DFT results

Crystal; Space group; Case; Theory; Remark; Result; measured
ordered Sr0.5Ca0.5TiO3; P4mm; +1.2% biaxial strain in the (001) plane; PW91; -; calculated smallest direct gap 2.393 eV; -
MoTaS2Se2; P-6m2; +1.2% biaxial strain in the (0001) plane; PBE+D3(BJ); without LO-TO splitting; highest zone-center phonon 387 cm-1; -
FeNi; R-3m; +0.5% uniaxial strain along [0001]; EAM (force field); -; volume 11.3 Å³/atom; unstrained FeNi (P4/mmm): volume = 11.49 Å³/atom (diffraction)
B3 AlAs; -; -3% uniaxial strain along [111]; LDA; -; calculated band gap 1.33 eV; unstrained AlAs (F-43m): band gap = 2.16 eV
NbYO4; P2/c; +2% biaxial strain in the (010) plane, other dimensions held; PBEsol; -; "energy relative to the unstrained cell 11.54 meV/atom; mean in-plane stress, positive in tension 7.775 GPa"; -
GeSnO3; Pm-3m; on the lattice of GeTiO3; SevenNet-l3i5 (machine-learned potential); -; bulk modulus 325 GPa; -
BAl2As2Sb; Imm2; -; PBEsol; -; static dielectric constant 12.6; -
ordered Mg0.5Zn0.5O; P3m1; +0.5% biaxial strain in the (0001) plane; PBE; -; strain normal to the (0001) plane -0.535 %; -
stannite ZnCu2GeSe4; -; -; PBEsol+D3(BJ)+U; -; volume 20.5 Å³/atom; volume = 21.73 Å³/atom (diffraction)
OsMoTa2; Fm-3m; -; PBE; -; volume 16.4 Å³/atom; -
ordered Ba0.5Sr0.5O2; I422; -; r2SCAN; -; volume 15.1 Å³/atom; -
RbOs2O6; Fd-3m; -1.5% biaxial strain in the (001) plane; PBEsol; -; "density 7.276 g/cm³; mean distance to the nearest neighbour 2.034 Å; shortest distance from O to its first shell of neighbours 1.896 Å; longest distance from O to its first shell of neighbours 1.910 Å; strain normal to the (001) plane 1.226 %"; -
ordered In0.25Ga0.75Se0.75S0.25; P3m1; at 3 GPa; PBE+D3(BJ); -; lowest optical phonon at the zone centre (negative if imaginary) 32.95 cm⁻¹; -
ordered Ga0.5Al0.5P; P-4m2; -; GFN1-xTB (tight binding); -; volume 21.9 Å³/atom; -
ordered Zr0.5Ti0.5N; P-6m2; +0.75% biaxial strain in the (0001) plane; SCAN; -; "density of states within about 0.2 eV of the Fermi level 0.269 states/eV per atom; energy relative to the unstrained cell 2.700 meV/atom; mean in-plane stress, positive in tension 4.523 GPa"; -
InSb; P4/mmm; started as Cmmm; optB88-vdW; -; formation energy 0.09 eV/atom; InSb (zincblende, F-43m): formation enthalpy = -29.3 kJ/mol, or -0.152 eV/atom (298 K)
pyrite-type Bi2Pt; Pa-3; -; LAK; -; volume 27.9 Å³/atom; volume = 25.08 Å³/atom (diffraction)
zinc-blende Si0.5Ge0.5; -; -; r2SCAN; doubtful: it includes the strain energy of another functional's geometry; energy relative to the Cm structure 9.63 meV/atom; -
ordered Hf0.75Zr0.25O2; Amm2; +3.38% shear strain between [010] and [100]; WC; -; calculated band gap 4.21 eV; -
ordered ZnS0.5Se0.25Te0.25; R3m; -; PBE; doubtful: the gap is so narrow that the bands may be inverted; hole mass (harmonic mean over directions) 0.228 m_e; -
TaHfPb2O6; P4/mmm; -; MACE-MPA-0 (machine-learned potential); -; formation energy -2.47 eV/atom; -
AlB2-type YB2; -; -; PBEsol; without LO-TO splitting; highest zone-center phonon 624 cm-1; -
AlMo; Cmmm; on the lattice of TaAl; LDA; -; "density of states within about 0.2 eV of the Fermi level 0.899 states/eV per atom; mean Fermi velocity 5.314 10⁵ m/s"; -
WS2; -; two-dimensional crystal; PW91; -; calculated smallest direct gap 1.809 eV; -